Calculated properties

Formula & Space group & Case & Theory & Remark & Highest phonon wavenumber at q = 0 (without LO–TO splitting) [cm-1] & measured \\
\hline
BaCaTe2 & P63/mmc, no. 194 & - & DFT-PBEsol & without LO-TO splitting & 205 & - \\
CdSnSTe & Pmm2, no. 25 & keeping the CdHgSTe lattice & PET-OMAD-S (machine-learned potential) & without LO-TO splitting & 287 & - \\
BiSb3SeTe5 & R3m & - & r²SCAN+D3(BJ) & without LO-TO splitting & 177 & - \\
Y2NS & R3m, no. 160 & - & PET-OMat-S (machine-learned potential) & without LO-TO splitting & 372 & - \\
CdScAsSe & R3m, no. 160 & keeping the CdYAsSe lattice & DFT-PBEsol & without LO-TO splitting & 229 & - \\
antiperovskite Mn4N & Pm-3m, no. 221 & under 12 GPa & DFT-PBEsol & without LO-TO splitting & 707 & - \\
GaB3As4 & R3m, no. 160 & under 10 GPa & DFT-PBEsol & without LO-TO splitting & 720 & - \\
Sb3AlN3P & P3m1, no. 156 & - & SevenNet-0 (machine-learned potential) & doubtful: it relaxed to a cell whose proportions differ from the given one's by over 8%; without LO-TO splitting & 563 & - \\
Ca2GaNbO6 & I4/m, no. 87 & - & DFT-HSE06 & without LO-TO splitting & 861 & - \\
RbKAuAs & Ama2, no. 40 & under 3 GPa & DFT-PBEsol & without LO-TO splitting & 229 & - \\
GaAl2PSb2 & P3m1, no. 156 & +1.2% equibiaxial strain in (0001) & DFT-r2SCAN & without LO-TO splitting & 424 & - \\
SrTaP2O8 & C2/m & - & PET-OMat-S (machine-learned potential) & without LO-TO splitting & 1152 & - \\
AuBiTe2 & R-3m, no. 166 & keeping the InBiTe2 lattice & PET-MAD-S 1.6 (machine-learned potential) & without LO-TO splitting & 86 & - \\
Ag4Al3 & Immm, no. 71 & +1% equibiaxial strain in (001) & DFT-r2SCAN & without LO-TO splitting & 287 & - \\
BaMgAu2 & R-3m, no. 166 & - & SOGGA & without LO-TO splitting & 263 & - \\
Tl2SnMg2Te4 & C2/m, no. 12 & - & DFT-r2SCAN & without LO-TO splitting & 277 & - \\
IrCuZnAl & I-4m2, no. 119 & - & DFT-PBEsol & without LO-TO splitting & 303 & - \\
RbVCl6 & F-43m, no. 216 & - & DFT-r2SCAN & without LO-TO splitting & 346 & - \\
Ca3MgAg2 & P4/mmm, no. 123 & - & DFT-HSE06 & without LO-TO splitting & 192 & - \\
NaAgGa2S4 & I-4, no. 82 & - & PBEsol+D3 & without LO-TO splitting & 382 & - \\
CaAc2O4 & I4/mmm & - & MACE-MPA-0 (machine-learned potential) & without LO-TO splitting & 632 & - \\
Co2ZnSn & Fm-3m & +2.4% biaxial strain in the (110) plane & DFT-r2SCAN & without LO-TO splitting & 231 & - \\
MoFe2GaN & P4/mmm, no. 123 & - & DFT-r2SCAN & without LO-TO splitting & 637 & - \\
KCoO2 & P4/nmm, no. 129 & -1% equibiaxial strain in (001) & DFT-r2SCAN & not the ground state; without LO-TO splitting & 779 & - \\
BeHg2STe2 & P63mc, no. 186 & - & DFT-PBEsol & without LO-TO splitting & 571 & - \\
Sn4S5 & I4/m, no. 87 & +2.4% equibiaxial strain in (110) & DFT-r2SCAN & without LO-TO splitting & 217 & - \\
reidite (ZrSiO4) & - & +0.8% equibiaxial strain in (001) & PET-OMAD-S+D3(BJ) (machine-learned potential) & without LO-TO splitting & 868 & unstrained ZrSiO4 (I41/a): highest zone-centre phonon 887 cm⁻¹ (298 K, Raman) \\
MnSe2 & P63/mmc, no. 194 & keeping the VSe2 lattice & rVV10 & without LO-TO splitting & 262 & - \\
PbGe2S6 & Fdd2, no. 43 & - & DFT-PBEsol & without LO-TO splitting & 418 & - \\
NbTa2Mo6 & P-31m & - & DFT-PBEsol & without LO-TO splitting & 242 & - \\
SnTiSe2Te2 & P2/m & - & rVV10 & without LO-TO splitting & 238 & - \\
VNi6Bi & P4/mmm, no. 123 & -2% equibiaxial strain in (001) & SevenNet-0 (machine-learned potential) & without LO-TO splitting & 264 & - \\